{"compound": "Zr5HfCN5", "space_group": "P3m1", "system": "N-site S (S_N) (site 1 of 5), 1 in 15", "method": "PBEsol", "cell length a [Å]": 3.253, "unit-cell parameter c [Å]": 15.95, "avg. dopant–NN distance (6 neighbors) [Å]": 2.491, "volumetric strain based on volume per atom [%]": 2.548}
{"compound": "PbFCl", "space_group": "Pmmn", "system": "neutral Cl vacancy, under -2% of biaxial strain in the (100) plane, 24-atom cell, from the pure elements", "method": "PBEsol", "formation energy E_f [eV]": 3.51}
{"compound": "Sr2HfRuO6", "space_group": "I4/m", "method": "HSE06", "calculated band-gap energy [eV]": 0.00}
{"compound": "Co", "system": "(0001)-oriented film, about 10 Å thick", "method": "PBE", "electron work function [eV]": 4.96}
{"compound": "Au3AgIn", "space_group": "P3m1", "system": "neutral Au vacancy (next to 3 Ag, 6 Au and 2 In), 30-atom cell", "method": "PBEsol", "mean radial shift ⟨Δr⟩ of the defect's first neighbours (negative if inward) [Å]": -0.136, "largest displacement of a host atom [Å]": 0.513}
{"compound": "InAlN2", "space_group": "P3m1", "system": "neutral In vacancy (site 3 of 3), 36-atom cell, from the pure elements", "method": "SCAN", "remark": "doubtful: it includes the strain energy of another functional's geometry", "formation energy E_f [eV]": 5.78}
{"compound": "Cu2ZnGeTe4", "space_group": "I-4", "system": "neutral Ge-on-Zn antisite, under +0.8% of biaxial strain in the (001) plane, 40-atom cell, from the pure elements", "method": "r2SCAN", "remark": "doubtful: it includes the strain energy of another functional's geometry", "formation energy E_f [eV]": 2.05}
{"compound": "Co2CuAg", "space_group": "Pmm2", "method": "WC", "DOS near E_F (about ±0.4 eV) [states/eV per atom]": 1.036, "degree of spin polarisation around E_F [%]": -67.91, "largest on-site spin moment [Bohr magnetons]": 1.658}
{"compound": "Sb2SeTe2", "space_group": "Pm", "system": "(010) surface, 10.5 Å film", "method": "HSE06", "calculated band-gap energy [eV]": 0.58, "observed": "bulk Sb2SeTe2 (alloy, R-3m): band gap 0.24 eV (300 K, infrared transmission)"}
{"compound": "Ga8AlInAs10", "space_group": "P-4", "method": "PET-OMat-S (machine-learned potential)", "Voigt–Reuss–Hill shear modulus [GPa]": 35.63, "aggregate Young's modulus Y (VRH) [GPa]": 88.73, "ω_max(Γ) of the simulation cell [cm-1]": 326.0, "excess enthalpy over a mechanical mixture of I-4 Ga4AlAs5 and I-4 Ga4InAs5 [meV atom⁻¹]": 2.292}
{"compound": "B20-type MnGe", "system": "(001)-oriented surface, 9.4 Å film", "method": "rSCAN", "remark": "doubtful: it includes the strain energy of another functional's geometry", "surface energy σ [J/m2]": 1.18}
{"compound": "ordered KCl0.5Br0.5", "space_group": "R-3m", "system": "(10-10)-oriented surface, 6.4 Å film", "method": "HSE06@PBE", "IP [eV]": 6.08}
{"compound": "2H-WS2", "system": "S-site As (As_S), under +3% of biaxial strain in the (0001) plane, 1 in 16", "method": "optB88-vdW", "remark": "doubtful: it includes the strain energy of another functional's geometry", "substitution energy E_sub [eV]": 2.24}
{"compound": "HfZrTi4N6", "space_group": "Pm", "method": "MACE-MPA-0 (machine-learned potential)", "Voigt–Reuss–Hill shear modulus [GPa]": 137.5, "aggregate Young's modulus Y (VRH) [GPa]": 348.9, "ω_max(Γ) of the simulation cell [cm-1]": 610.6, "excess enthalpy over a mechanical mixture of P2/m ZrTi2N3 and P2/m HfTi2N3 [meV atom⁻¹]": -2.227, "Poisson's ratio (Hill)": 0.269, "longitudinal wave velocity of the polycrystalline aggregate [km s⁻¹]": 7.766}
{"compound": "ordered SnS0.5Se0.5", "space_group": "Pmn2_1", "system": "S-site Cl (Cl_S), 1 in 8", "method": "rVV10", "substitution energy E_sub [eV]": -0.09}
{"compound": "rock-salt AgBr", "space_group": "Fm-3m", "method": "SevenNet-0 (machine-learned potential)", "average volume per atom [Å^3/atom]": 25.1, "observed": "volume 24.04 Å³/atom (diffraction)"}